## MgO, slab model of the (001) surface, thickness ≈ 8 Å, Zn substituted for the outermost Mg
HSE06@PBE results
electron affinity: 3.1 eV

## wurtzite AlAs(10-10) surface, 13.9 Å thick layer
GGA-PBE results
electron affinity: 3.7 eV
lab value: AlAs (zincblende, F-43m): electron affinity 3.5 eV (298 K)

## LiI, slab model of the (110) surface, thickness ≈ 11 Å, Cl substituted for the outermost I
GGA-PBE results
electron affinity: 1.8 eV

## wurtzite GaAs (P63mc), (10-10) surface, 10.4 Å film
GGA-PBE results
electron affinity: 3.9 eV
lab value: GaAs (F-43m): electron affinity 4.07 eV (300 K)

## monoclinic TaNbO₅(010) surface (P2₁/m, monoclinic), 7.7 Å thick layer
GGA-PBEsol results
electron affinity: 4.1 eV

## GaAlP2 (P3m1), (11-20) surface, 7.8 Å film
r²SCAN results
electron affinity: 3.9 eV

## rocksalt SnSe(001) surface (Fm-3m, cubic), 9.0 Å thick layer
GGA-PBE results
electron affinity: 3.9 eV
lab value: SnSe (orthorhombic (GeS-type, Pnma)): electron affinity 4.03 eV ((100) face, photoemission plus optical absorption)

## Sn2SSe (Pmc21), sheet, 4 layers
r²SCAN results
remark: doubtful
electron affinity: 3.8 eV